Simulation summary

* O1 V1 [Pmmn]: r²SCAN+U, Reuss's bound at 300 K Reuss bulk modulus at 300 K by r2SCAN+U 170.5 GPa
* 9R-BaMnO3: r²SCAN+U, Reuss's bound at 300 K Reuss bulk modulus at 300 K by r2SCAN+U 110.0 GPa
* Y4Cr2NbSbO14 [C2]: r²SCAN+U, Reuss's bound at 300 K Reuss bulk modulus at 300 K by r2SCAN+U 177.4 GPa
* Ca1 Mn4 O5 [I-4]: r²SCAN+U, Reuss's bound at 300 K Reuss bulk modulus at 300 K by r2SCAN+U 108.5 GPa
* La2MnTiO6 [P21/c]: r²SCAN+U, Reuss's bound at 300 K Reuss bulk modulus at 300 K by r2SCAN+U 152.3 GPa
* As1 La1 O6 Ti1 [P6_322]: r²SCAN+U, Reuss's bound at 300 K Reuss bulk modulus at 300 K by r2SCAN+U 149.5 GPa
* Ag4 Co2 Mn1 Ni1 O8 [P2/m]: r²SCAN+U, Reuss's bound at 300 K Reuss bulk modulus at 300 K by r2SCAN+U 144.8 GPa
* SmVO4 [P21/c]: r²SCAN+U, Reuss's bound at 300 K Reuss bulk modulus at 300 K by r2SCAN+U 111.9 GPa; vs expt.: SmVO4 (I41/amd): bulk modulus 129 GPa (powder, high-pressure X-ray diffraction in methanol-ethanol-water)
* Li5 O8 V3 [C2/m]: r²SCAN+U, Reuss's bound at 300 K Reuss bulk modulus at 300 K by r2SCAN+U 112.2 GPa
* AlTiBO5 [P21/c]: r²SCAN+U, Reuss's bound at 300 K Reuss bulk modulus at 300 K by r2SCAN+U 187.1 GPa
* Tm2Mo2O7 [I41/a]: r²SCAN+U, Reuss's bound at 300 K Reuss bulk modulus at 300 K by r2SCAN+U 192.5 GPa
* Mn1 O4 Ti1 [Cmmm]: r²SCAN+U, Reuss's bound at 300 K Reuss bulk modulus at 300 K by r2SCAN+U 227.8 GPa